When Ge₅SSe₂Te₂ (space group Cm) is calculated with DFT-LDA, the calculated lowest direct bandgap is 0.301 eV.
When Li3Sb (space group Fm-3m) is calculated with GW (G0W0@PBE), the calculated lowest direct bandgap is 3.236 eV. In the lab, Li3Sb (Fm-3m) shows a smallest direct gap of 3.1 eV (film, optical).
When Ga₃AsP₂O₁₂ (space group C2) (biaxial ε_∥ = -1.6%, (001) plane) is calculated with DFT (PBEsol), the calculated lowest direct bandgap is 3.835 eV.
When lithium iodate (LiIO₃) (space group P6₃) is calculated with HSE06 hybrid DFT, the calculated lowest direct bandgap is 4.936 eV.
We ran HSE06@PBE on SnO2 (space group P213) and found that its calculated lowest direct bandgap is 3.880 eV. Experiment gives SnO2 (P42/mnm) a band gap of 3.54 eV.
When TiGeSi₂O₈ (space group P3m1) is calculated with GW (G0W0@PBE), the calculated lowest direct bandgap is 7.104 eV.
When CdZnSn₂O₆ (space group R3) is calculated with GW (G0W0@PBE), the calculated lowest direct bandgap is 2.668 eV.
When boron nitride (BN) (space group Fmm2) is calculated with HSE06 hybrid DFT, the calculated lowest direct bandgap is 5.916 eV. Experiment gives BN (hexagonal layered, P63/mmc) a smallest direct gap of 6.36 eV (film, 300 K, photocurrent excitation spectroscopy).
We ran PBE0@PBE on an ultrathin sheet of MoSSe (biaxial strain ε_∥ = +1%) and found that its calculated lowest direct bandgap is 2.600 eV.
When Li2GeTeO6 (space group R3) is calculated with HSE06@PBE, the calculated lowest direct bandgap is 3.223 eV. Measurements on Li2GeTeO6 (R3) find a band gap of 4.65 eV (powder, diffuse reflectance).
When an ultrathin sheet of GeBiSbSe₄ (biaxial strain ε_∥ = -1.2%) is calculated with HSE06 hybrid DFT, the calculated lowest direct bandgap is 0.782 eV.
When ordered Hf₀.₅Zr₀.₅Cl₄ (space group P2) (pressure: 2 GPa) is calculated with HSE06 hybrid DFT, the calculated lowest direct bandgap is 4.664 eV.
When Ag2S (space group Cmcm) is calculated with PBE0, the calculated lowest direct bandgap is 2.505 eV. Experimentally, Ag2S (α, P21/c) has a band gap of 0.9 eV (bulk, approximate value).
When ZrSi₅N₈ (space group Pm) (biaxial ε_∥ = -2.4%, (100) plane) is calculated with HSE06@PBE, the calculated lowest direct bandgap is 3.913 eV.
We ran HSE06 hybrid DFT on α-germanium selenide and found that its calculated lowest direct bandgap is 1.480 eV. As measured, it has a smallest direct gap of 1.15 eV (single crystal, room-temperature absorption).
We ran HSE06 hybrid DFT on Zn₂ScAl₃O₈ (space group R3̄m) (biaxial ε_∥ = -0.8%, (0001) plane) and found that its calculated lowest direct bandgap is 5.452 eV.
When ordered Ge₀.₇₅Si₀.₂₅O₂ (space group Cmmm) is calculated with PBE0, the calculated lowest direct bandgap is 4.996 eV.
When ScAlSi₂O₇ (space group C2) (+1.5% biaxial strain parallel to (100), zero out-of-plane strain) is calculated with HSE06 hybrid DFT, the calculated lowest direct bandgap is 6.419 eV.
When ordered Sn₀.₂Si₀.₃Ge₀.₅ (space group I4̄m2) is calculated with HSE06 hybrid DFT, the calculated lowest direct bandgap is 0.680 eV.
We ran DFT-LDA on aluminum tantalate (AlTaO₄) (space group P4̄m2) and found that its calculated lowest direct bandgap is 2.900 eV.
When antiperovskite Na₃OCl is calculated with DFT (PBE), the calculated lowest direct bandgap is 2.345 eV.
When rutile magnesium fluoride (pressure: 2.5 GPa) is calculated with GW (G0W0@PBEsol), the calculated lowest direct bandgap is 11.67 eV. Measurements on MgF2 (P42/mnm) at ambient pressure find a band gap of 12.4 eV (reflectance).
When Al2PAs (space group R3m) is calculated with HSE06 hybrid DFT, the calculated lowest direct bandgap is 2.905 eV.
When CdAgPO₄ (space group Cmcm) is calculated with HSE06@PBE, the calculated lowest direct bandgap is 3.593 eV.